First-principles data

DFT (PBE) predicts that CaFCl [P4/nmm] (-0.75% biaxial strain in the (001) plane) has an average volume per atom of 17.7 Å^3/atom. Experimentally, unstrained CaFCl (P4/nmm) has a volume of 17.23 Å³/atom (diffraction).